| Formula | Space group | Case | Method | Remark | Result | experiment |
|---|---|---|---|---|---|---|
| PtAuCu2Zn4 | #47 | - | DFT (PBEsol) | - | lattice parameter b 5.543 angstrom; lattice constant c 5.575 angstrom; D_calc 11.92 g cm⁻³; mean nearest-neighbour distance 2.607 angstrom | - |
| Ge4SSeTe2 | #6 | at 1.5 gigapascals | rev-vdW-DF2 | - | lattice parameter b 3.975 angstrom; D_calc 5.643 g cm⁻³; mean nearest-neighbour distance 2.617 angstrom; d_min(Te–first shell) 2.750 angstrom; change in cell volume -5.147 % | - |
| LiCH3O3 | Pna21 | at 4 GPa | r²SCAN+D3(BJ) | - | lattice parameter b 5.678 angstrom; lattice constant c 4.671 angstrom; D_calc 1.805 g cm⁻³; mean nearest-neighbour distance 1.191 angstrom; d_min(O–first shell) 0.985 angstrom; longest O–neighbour distance in the first coordination sphere 1.258 angstrom | LiCH3O3 (Pna21): a = 9.974, b = 6.41, c = 4.833 Å (single crystal, 110 K, high-resolution single-crystal X-ray diffraction, on the paper's own axes) |
| ordered Sn0.5Ge0.5F4 | #12 | - | PBE+D3(BJ) | - | lattice parameter b 4.021 angstrom; lattice constant c 7.973 angstrom; D_calc 4.339 g cm⁻³; mean nearest-neighbour distance 1.869 angstrom; conventional-cell β 115.6 deg | - |
| YScSi2O7 | #5 | - | DFT (PBEsol) | doubtful | lattice parameter b 8.665 angstrom; mean bond length between the Sc site and its 6 nearest neighbours 2.111 angstrom | - |
| AuCuSn8 | #21 | uniaxial [010] strain of -1% | DFT (PBE) | - | lattice parameter b 11.61 angstrom | - |
| Y6CoBr10 | P-1 | -2% uniaxial strain along [100] | DFT (PBEsol) | doubtful: the cells may differ in a second way, such as a distortion that only some of them made, so their differences needn't come from the stated change | lattice parameter b 8.940 angstrom; lattice constant c 8.891 angstrom; D_calc 4.607 g cm⁻³; mean nearest-neighbour distance 2.735 angstrom; d_min(Co–first shell) 2.504 angstrom; longest Co–neighbour distance in the first coordination sphere 2.622 angstrom | - |
| AgZnF3 | #62 | - | r2SCAN meta-GGA | doubtful | lattice parameter b 7.914 angstrom | - |
| AuHO2 | - | sheet, -1.5% uniaxial strain along a shortest lattice vector | DFT (PBE) | - | lattice parameter b 4.613 angstrom; z_max − z_min of the atomic positions 1.149 angstrom; d_min(H–first shell) 1.064 angstrom; longest H–neighbour distance in the first coordination sphere 1.064 angstrom; in-plane strain perpendicular to the loading direction 0.553 % | - |
| Li4ZrCO6 | #5 | at 16 gigapascals | r2SCAN meta-GGA | - | lattice parameter b 5.379 angstrom; lattice constant c 5.360 angstrom; D_calc 3.495 g cm⁻³; mean nearest-neighbour distance 1.637 angstrom; mean bond length between the Zr site and its 3 nearest neighbours 1.921 angstrom | - |
| CuInCl4 | P2/m | - | PBE+D3(BJ) | - | lattice parameter b 3.718 angstrom; lattice constant c 6.400 angstrom; D_calc 3.859 g cm⁻³; mean nearest-neighbour distance 2.529 angstrom; conventional-cell β 91.73 deg | - |
| selenium monosulfide (SeS) | #5 | ordered C2 structure with 33% unlike-atom pairs | PBE+D3(BJ) | doubtful | lattice parameter b 4.146 angstrom; lattice constant c 7.309 angstrom | - |
| KCuH2O2 | #5 | - | PBE+D3(BJ) | doubtful | lattice parameter b 6.124 angstrom | - |
| AsNiSe3 | #12 | at 4.5 gigapascals | rVV10 | - | lattice parameter b 11.03 angstrom; lattice constant c 6.021 angstrom; D_calc 6.024 g cm⁻³; mean nearest-neighbour distance 2.454 angstrom; mean bond length between the As site and its 5 nearest neighbours 2.692 angstrom | - |
| Mn4GaAlC4 | C2/m | - | DFT (PBE) | not the ground state; doubtful | lattice parameter b 5.474 angstrom | - |
| VSbO5 | #38 | - | DFT-LDA | - | lattice parameter b 3.750 angstrom; lattice constant c 12.48 angstrom; D_calc 4.933 g cm⁻³; mean nearest-neighbour distance 1.811 angstrom; longest Sb–neighbour distance in the first coordination sphere 2.049 angstrom | - |
| SnC3O8 | C2/m | - | DFT-LDA | doubtful | lattice parameter b 4.954 angstrom; conventional-cell β 93.70 deg | - |
| LiPbAlBi2 | #47 | - | DFT-LDA | doubtful | lattice parameter b 4.671 angstrom | - |
| SnTiO2Se | #25 | - | DFT-LDA | - | lattice parameter b 5.033 angstrom; mean bond length between the Se site and its 4 nearest neighbours 2.624 angstrom | - |
| Sn2Ge2SeTe3 | #6 | +1% equibiaxial strain in (001) | r²SCAN+rVV10 | - | lattice parameter b 4.236 angstrom; lattice constant c 11.81 angstrom; D_calc 5.920 g cm⁻³; mean nearest-neighbour distance 2.728 angstrom; d_min(Se–first shell) 2.511 angstrom; longest Se–neighbour distance in the first coordination sphere 2.802 angstrom | - |
| ZrNiH2 | #65 | - | DFT (PBEsol) | doubtful | lattice parameter b 7.515 angstrom | - |
| AuCuO4 | #38 | at 1 gigapascals | PBE+D3(BJ) | doubtful | lattice parameter b 2.992 angstrom; mean nearest-neighbour distance 1.976 angstrom; d_min(Au–first shell) 2.027 angstrom; longest Au–neighbour distance in the first coordination sphere 2.029 angstrom | - |
| germanium(II) sulfide (GeS) | - | two-dimensional crystal, uniaxial Δa/a_0 = +0.75%, with a the shortest lattice vector | DFT (PBE) | doubtful | lattice parameter b 4.470 angstrom | - |
| TaNbO5 | Pm | +2% uniaxial strain along [001] | DFT-LDA | doubtful | lattice parameter b 3.802 angstrom; mean nearest-neighbour distance 1.891 angstrom; d_min(O–first shell) 1.837 angstrom | - |